Calculated properties

Hf3TiO8 (P-4m2); PBE; ΔEf: -3.3 eV/atom
Ge₂BiSbSe₅ (R3m, rhombohedral); rev-vdW-DF2; ΔEf: -0.3 eV/atom
TaSiC₂ (P3m1, trigonal); PBE (remark: doubtful: it includes the strain energy of another functional's geometry); ΔEf: 0.0 eV/atom
LuI₂ (Fm3̄m, cubic); r²SCAN; ΔEf: -1.1 eV/atom
Li₂AgBr₃ (C2/m, monoclinic); PBEsol (remark: doubtful: it includes the strain energy of another functional's geometry); ΔEf: -1.2 eV/atom
CuSe (P4/nmm, tetragonal); vdW-DF-cx; ΔEf: 0.0 eV/atom; vs expt.: CuSe (P63/mmc): formation enthalpy = -39.6 kJ/mol (at 298 K, by calorimetry)
Hf₂Mo₃C₅ (R3̄m, rhombohedral); PBE (remark: doubtful: it includes the strain energy of another functional's geometry); ΔEf: -0.4 eV/atom
Mg₅ZnS₆ (C2/m, monoclinic); PBEsol; ΔEf: -1.3 eV/atom
MgZn3Te4 (Cm); PBE; ΔEf: -0.6 eV/atom
AgCo₂ (P3̄m1, trigonal); PET-OMat-S (machine-learned potential); ΔEf: 0.3 eV/atom
ordered Ta₀.₂Nb₀.₈N (Cm, monoclinic); rev-vdW-DF2 (remark: doubtful: it includes the strain energy of another functional's geometry); ΔEf: -1.3 eV/atom
ordered Mg₀.₅Zn₀.₅Zr₂O₅ (Amm2, orthorhombic); PBEsol (remark: doubtful: it includes the strain energy of another functional's geometry); ΔEf: -3.1 eV/atom
HgCuSTe (P3m1, trigonal); MACE-MPA-0 (machine-learned potential); ΔEf: -0.1 eV/atom
Sn4S5Se3 (P3m1); PBE+D3(BJ); ΔEf: -0.5 eV/atom
Rh₃Pt (Imm2, orthorhombic); PET-MAD-S 1.6 (machine-learned potential); ΔEf: 0.0 eV/atom
PbSi₅C₃Ge₃ (Pm, monoclinic); LDA (remark: doubtful: it includes the strain energy of another functional's geometry); ΔEf: 0.2 eV/atom